Computed values

formula, symmetry, system, functional, volume [Å³/atom], lab value
Mg2ZnO3, P6_3mc, -, PBEsol, 11.9, -
MgZn4O5, Cm, "(100) biaxial strain, ε = +2%", SevenNet-l3i5 (machine-learned potential), 12.6, -
Au4PbSnP4, Amm2, -, r2SCAN, 20.9, -
AgCu5Sn2, Pm, +2.4% uniaxial strain along [001], SevenNet-0 (machine-learned potential), 15.4, -
CuAu-ordered Ga2PAs, -, -, PBE, 22.4, -
ZrSi5N8, R-3m, -, GFN1-xTB (tight binding), 9.5, -
tetragonal NaNbO3, P4/mbm, +0.5% biaxial strain in the (100) plane, PBEsol, 11.9, unstrained NaNbO3 (Pbcm): volume = 11.92 Å³/atom (diffraction)
cubic perovskite barium titanate, -, "(001) biaxial strain, ε = -2.4%", PET-MAD-S 1.6 (machine-learned potential), 12.3, unstrained BaTiO3 (Pm-3m): volume = 13.61 Å³/atom (diffraction)
LiAl7, P-6m2, -, PBEsol, 16.3, -
Sn5O6, P21/c, +2.4% uniaxial strain along [001], rev-vdW-DF2, 18.0, -
Ho5Co21B4, P6/mmm, -, PBE, 12.6, -
CdZnS2, P3m1, -, PBEsol, 21.9, -
D022 VAl3, I4/mmm, -, PBE, 14.7, -
NiZnTe2, R3m, -, MACE-MPA-0 (machine-learned potential), 26.5, -
2H-PbI2, P-3m1, +3% biaxial strain in the (0001) plane, rev-vdW-DF2, 43.6, unstrained PbI2 (P-3m1): volume = 41.79 Å³/atom (diffraction)
CaBe3O4, P-62c, -, revPBE, 10.2, -
Pb3ZrSn2O9, Pmm2, -, PET-OMAD-S (machine-learned potential), 13.9, -
Sr2HfTiO6, P4/mmm, -, r2SCAN, 12.9, -
W4Se5Te3, P3m1, -, PET-MAD-S 1.6+D3(BJ) (machine-learned potential), 22.4, -
PbZnTe2, I4/mcm, under an applied pressure of 2 GPa, CHGNet 0.3.0 (machine-learned potential), 28.3, -
NbTiS4, P-6m2, -, LDA, 17.9, -
magnesium sulfate (MgSO4), Cmcm, +1.6% uniaxial strain parallel to [010], PET-OMat-S (machine-learned potential), 11.7, "unstrained MgSO4 (Cmcm): volume = 11.03 Å³/atom (300 K, diffraction)"
B2 ruthenium aluminide, -, -, CHGNet 0.3.0 (machine-learned potential), 13.5, volume = 13.39 Å³/atom (diffraction)
WNb, Cmmm, -, PET-MAD-S 1.6 (machine-learned potential), 16.9, -
KLaTiO4, P4/nmm, -, PBEsol, 14.0, "volume = 14.20 Å³/atom (298 K, diffraction)"
In2CO, P4/mmm, "(001) biaxial strain, ε = +1%", PBE, 13.9, -
O1-nickel dioxide, -, "(0001) biaxial strain, ε = +1.5%", LDA, 9.4, -
CoNi7Si4, P-3m1, under an applied pressure of 5 GPa, PBE, 10.7, -
CoNiGeSi, Pmn2_1, "(001) biaxial strain, ε = -1.2%", LDA, 11.7, -
TiNbAl2, Amm2, -, SevenNet-l3i5 (machine-learned potential), 16.6, -
B2 HfRu, Pm-3m, -, PBEsol, 16.5, volume = 16.90 Å³/atom (diffraction)
Sn3ZnO4, R3m, at 1 GPa, rev-vdW-DF2, 16.7, -